BLYP+D3(BJ) gives Mg₂CdZnTe₄ in P3m1 a hole mass (harmonic mean over directions) of 0.341 m_e, a shear modulus (Hill average) of 12.57 GPa, a Young's modulus (Hill average) of 34.37 GPa, an elastic constant C11 of 60.42 GPa and an elastic constant C12 of 36.85 GPa.
HSE03 gives ScAlN2 in P4/mmm a theoretical band gap of 1.60 eV.
MACE-MPA-0 (machine-learned potential) gives KInClBr in P4mm a volume of 31.0 Å³/atom.
r2SCAN+rVV10 predicts that ScPbPBr₂ in P6̄m2 has a volume of 36.5 Å³/atom.
PET-OMat-S (machine-learned potential) gives CrNbC₂ in P6̄m2 a lowest optical phonon at the zone centre (negative if imaginary) of 240.3 cm⁻¹.
MACE-MPA-0+D3(BJ) (machine-learned potential) predicts that InGaAl₂O₆ in R3 (remark: without LO-TO splitting) has a top optical phonon of 690 cm-1.
PET-OMat-S (machine-learned potential) predicts that Ba₃HfTi₂O₉ in P4/mmm (at 9 GPa) has a volume of 13.0 Å³/atom.
PBEsol+U predicts that CdZnW₂O₈ in P2 (+0.8% biaxial strain in the (100) plane) (remark: doubtful) has a hole mass (harmonic mean over directions) of 1.224 m_e.
r2SCAN gives Ni₃Sn₃In in Cm (remark: doubtful: it includes the strain energy of another functional's geometry) an energy of formation of -0.17 eV/atom.
PBE predicts that Co₂TaGe₂ in Pbcm has a largest spin moment on one atom of 0.000 μB.
PBEsol gives Sc₂InAl₂N₅ in R3̄m a lattice constant a of 3.089 Å, a lattice constant c of 37.55 Å, a density of 5.277 g/cm³ and a mean distance to the nearest neighbour of 2.157 Å.
PBE gives HfZrN₂ in P4mm (+2% biaxial strain in the (001) plane, other dimensions held) (remark: doubtful) a density of states within about 0.4 eV of the Fermi level of 0.316 states/eV per atom.
PET-OMat-S (machine-learned potential) gives Pb₃HgS₄ in R3̄m an energy of formation of -0.39 eV/atom.
PBEsol predicts that a sheet of SnBi₂Te₄ has an ionization energy of 5.08 eV.
rSCAN gives nickel in Fm3̄m a density of states within about 0.2 eV of the Fermi level of 1.290 states/eV per atom, a mean Fermi velocity of 3.416 10⁵ m/s, a spin polarisation near the Fermi level of -77.66 % and a largest spin moment on one atom of 0.735 μB. In the lab, it shows an ordered moment of 0.62 μB (for Ni, neutron scattering).
LDA predicts that half-Heusler TaFeSb in F4̄3m (+3% uniaxial strain along [110]) (remark: doubtful) has a hole mass (harmonic mean over directions) of 0.935 m_e.
HSE06@PBE gives cubic Ba₂BiTaO₆ in Fm3̄m (+2% uniaxial strain along [111]) a theoretical smallest direct gap of 3.690 eV. In experiments on Ba2BiTaO6 (R-3), the band gap is 3.2 eV (film, 40 nm, optical absorption).
optB88-vdW predicts that Bi₂Sb₂S₃Se₃ in R3m (at 2 GPa) has a volume of 26.4 Å³/atom.
r2SCAN gives Cd₃Co₃B₄O₁₂ in R3 a net moment of 0.14 μB/atom.
GW (G₀W₀@LDA) gives rock-salt silver bromide in Fm3̄m (+1% biaxial strain in the (111) plane) a theoretical band gap of 1.85 eV. Experiment gives unstrained AgBr (Fm-3m) a band gap of 2.5 eV (powder, UV-vis diffuse reflectance).
PET-MAD-S 1.6 (machine-learned potential) gives SnSiGe₂ in I4̄2d (-1% uniaxial strain along [001]) an energy relative to the unstrained cell of 0.528 meV/atom and a uniaxial stress, positive in tension of -0.676 GPa.
vdW-DF predicts that epsilon-FeSi in P213 has a volume of 11.5 Å³/atom.
PBE predicts that SnSi₇C₈ in P3m1 (remark: doubtful: it includes the strain energy of another functional's geometry) has an energy of formation of -0.02 eV/atom.
PBEsol gives MgZn in P-6m2 a density of states within about 0.2 eV of the Fermi level of 0.296 states/eV per atom and a mean Fermi velocity of 10.84 10⁵ m/s.